Computed values

SCAN predicts that the (11-20) surface of rhombohedral ordered Sc0.5Al0.5N (space group R-3m) (4.6 Å thick film) has a valence band maximum below the vacuum level of 3.75 eV.
DFT-LDA predicts that neutral Rb_Cs in tetragonal Cs2 I3 Rb1 (space group I4/mmm) (30-atom supercell, referenced to the pure elements) has an E_f of 0.13 eV.
hybrid DFT (HSE06) predicts that F substituting for O (site 2 of 6) in Pb3ZrTi2O9 (space group Pmm2) (1 in 18) (remark: doubtful) has a cell spin magnetic moment of 0.000 μ_B and a largest on-site spin moment of 0.000 μ_B.
DFT (PBEsol) gives the (1 0 0) surface of orthorhombic Ge2 Ni1 Pt1 (space group Pmn2_1) (5.4 Å thick film) a surface energy σ of 1.50 J m⁻².
PET-MAD-S 1.6 (machine-learned potential) predicts that the (100) surface of OsS2 (space group Pnnm) (18.0 Å film) has a surface energy σ of 2.08 J m⁻².
DFT-LDA predicts that Si substituting for Al (site 2 of 3) in In2GaAl3N6 (space group P3m1) (1 in 9) (remark: doubtful: it includes the strain energy of another functional's geometry) has a substitution energy of 1.60 eV.
DFT (r2SCAN) gives neutral V_N (site 3 of 3) in monoclinic C1 N3 Nb2 W2 (space group Pm) (24-atom simulation cell) a density of states within about 0.4 eV of the Fermi energy of 0.277 states/eV per atom.
SevenNet-l3i5 (machine-learned potential) gives cubic ordered Mg0.5Zn0.5Sc2O4 (space group F-43m) a formation energy from the elements of -3.09 eV atom⁻¹.
LAK predicts that tetragonal O2 Si1 (space group I-4m2) has a computed max. energy gap near EF of 6.386 eV and a computed electronic gap between occupied and empty levels of 6.386 eV. As measured, O2 Si1 (amorphous, fused silica) has a band gap of 9.0 eV (298 K).
DFT (PBE) gives the (0001) surface of trigonal Ti1 W2 (space group P-3m1) (16.5 Å thick film) a density of states within about 0.2 eV of the Fermi energy of 1.001 states/eV per atom.
DFT (PBEsol) predicts that tetragonal As2 Co1 Mn1 Na2 (space group P-4m2) (remark: doubtful) has a density of states within about 0.4 eV of the Fermi energy of 0.580 states/eV per atom, a spin polarization near EF of 1.67 % and a largest on-site spin moment of 2.353 μ_B.
DFT (PBEsol) gives the (11-20) surface of rhombohedral ordered AlP0.5As0.5 (space group R3m) (13.8 Å thick film) a surface energy σ of 0.89 J m⁻².
optB88-vdW gives In_Ge (next to 1 Co, 6 Ge and 3 Ru) in trigonal Co1 Ge6 Ni1 Ru1 (space group P3m1) (substitution level 1/24) a density of states within about 0.4 eV of the Fermi energy of 0.430 states/eV per atom.
DFT-LDA gives Heusler MnNi2Sb an atomic volume of 12.9 Å3/atom. Experiment gives MnNi2Sb (Fm-3m) a volume of 13.50 Å³/atom (diffraction).
DFT (PBEsol) gives the (1 0 0) surface of matlockite-type BaFCl (space group P4/nmm) (6.5 Å thick film) an electron affinity (EA) of 1.14 eV.
PBE+D3(BJ) predicts that tetragonal As2 Pd1 (space group I4/mmm) has a density of states within about 0.4 eV of the Fermi energy of 0.409 states/eV per atom.
rSCAN gives orthorhombic Sc1 Si2 V1 (space group Pmn2_1) a computed bandgap of 0.00 eV.
DFT (PBEsol) predicts that orthorhombic N3 Na1 Si2 (space group Cmc2_1) has a unit cell dimension a of 9.493 Å, a b-axis length of 5.503 Å, a length of lattice vector c of 4.882 Å, a density ρ of 3.156 g/cm3, a ⟨dNN⟩ of 1.831 Å and an average bond length from Na to its 5 closest atoms of 2.470 Å. In experiments on N3 Na1 Si2 (Cmc21), a = 9.468, b = 5.502, c = 4.878 Å (293 K, diffraction, on the paper's own axes).
DFT (PBE) gives the (1 1 0) surface of cubic Ni1 Si1 V1 (space group F-43m) (7.8 Å thick film) an electron affinity (EA) of 4.77 eV.
DFT (PBEsol) predicts that the (1 1 0) surface of orthorhombic Co1 Mn1 Ni1 Pt1 (space group Pmm2) (4.3 Å thick film) has a WF of 5.01 eV.
DFT (PBE) predicts that the (0 1 0) surface of orthorhombic Nb3 O8 Ti1 (space group Cmmm) (3.5 Å thick film) has a density of states within about 0.2 eV of the Fermi energy of 0.634 states/eV per atom.
DFT (PBEsol) gives neutral In_Al in trigonal ordered In0.5Al0.5P0.5Sb0.5 (space group P3m1) (36-atom supercell, referenced to the pure elements) (remark: doubtful) an E_f of 0.43 eV.
HSE03 predicts that triclinic ordered Bi2S1.5Te1.5 (space group P-1) has a computed max. energy gap near EF of 0.430 eV and a computed electronic gap between occupied and empty levels of 0.430 eV. In the lab, Bi2S1.5Te1.5 (alloy, R-3m) shows a band gap of 0.2 eV (ARPES at 10-80 K).
DFT (PBE) predicts that the (10-10) surface of 2H-AlN (13.6 Å thick film) has a surface energy σ of 2.12 J m⁻².